Simulation summary

Q: What does HSE06+D3(BJ) give for BiSCl (P3m1)?
A: The atomic volume is 26.8 A^3/atom.
As measured, BiSCl (Pnma) has a volume of 25.79 Å³/atom (diffraction).

Task: estimate the DFT-r2SCAN result for YPd6Ga (P4/mmm).
Answer: atomic volume 15.9 A^3/atom

Q: What does DFT-r2SCAN give for Rb2MoF4Br2 (I4/mmm)?
A: The atomic volume is 23.8 A^3/atom.

Task: estimate the DFT (LDA) result for BaSrH3Br (C2/m).
Answer: atomic volume 18.3 A^3/atom

Q: What does PET-OMat-S (machine-learned potential) give for tetragonal Sn4CdTe5 (I4/m)?
A: The atomic volume is 32.1 A^3/atom.

Q: What does DFT (LDA) give for ScAl2 (P6/mmm)?
A: The atomic volume is 17.4 A^3/atom.

Q: What does DFT-r2SCAN give for 15R-ZnS (R3m)?
A: The atomic volume is 19.6 A^3/atom.
Experiment gives it a volume of 19.85 Å³/atom (15-layer polytype, diffraction).

Q: What does DFT-PBEsol give for trigonal GaAl3N2As2 (P3m1)?
A: The atomic volume is 16.2 A^3/atom.

Q: What does r2SCAN+D3(BJ) give for orthorhombic MgScB4 (Pmmm) (superlattice with a 1 + 1 repeat)?
A: The atomic volume is 9.6 A^3/atom.

Q: What does r2SCAN+rVV10 give for hexagonal Ni3In (P63/mmc)?
A: The atomic volume is 12.5 A^3/atom.

Q: What does PET-MAD-S 1.6 (machine-learned potential) give for cubic Cs2BaSrF6 (Fm-3m)?
A: The atomic volume is 23.6 A^3/atom.

Q: What does MS2 give for zinc-blende BeO?
A: The atomic volume is 6.8 A^3/atom.
Experiment gives BeO (P63mc) a volume of 6.90 Å³/atom (diffraction).